[r²SCAN] hexagonal Cu4ScLa [#191]: volume = 18 Å³/atom
[r²SCAN] orthorhombic Pt4Gd3Ba [#59]: volume = 24 Å³/atom
[r2SCAN+rVV10] ZrPSe [P4/nmm]: volume = 20 Å³/atom
[r2SCAN+rVV10] CuFe2S6 [Pmn21]: volume = 14 Å³/atom
[r²SCAN] RbBa3(N3)Te3 [P21/c]: volume = 36 Å³/atom
[r²SCAN] hexagonal Pb3Pt2 [#194]: volume = 24 Å³/atom
[r2SCAN+rVV10] orthorhombic CsH [#63]: volume = 28 Å³/atom; vs measured: CsH (Fm-3m): volume = 32.40 Å³/atom (diffraction)
[r²SCAN] orthorhombic Al6LaSr [#38]: volume = 23 Å³/atom
[r2SCAN+rVV10] orthorhombic PtBa [#63]: volume = 29 Å³/atom; vs measured: PtBa (P63/mmc): volume = 30.01 Å³/atom (293 K, diffraction)
[r²SCAN] orthorhombic MnWB [#62]: volume = 11 Å³/atom
[r²SCAN] tetragonal La2CaS3F2 [#129]: volume = 20 Å³/atom
[r²SCAN] NdIr3B2 [P6/mmm]: volume = 14 Å³/atom
[r2SCAN+rVV10] orthorhombic SrNa2Cl4 [#55]: volume = 26 Å³/atom
[PBE] tetragonal NiCuCsSe2 [#119]: volume = 24 Å³/atom
[r²SCAN] Zr3Ti2Si3 [P63/mcm]: volume = 18 Å³/atom
[r2SCAN+rVV10] tetragonal VZrSe [#139]: volume = 16 Å³/atom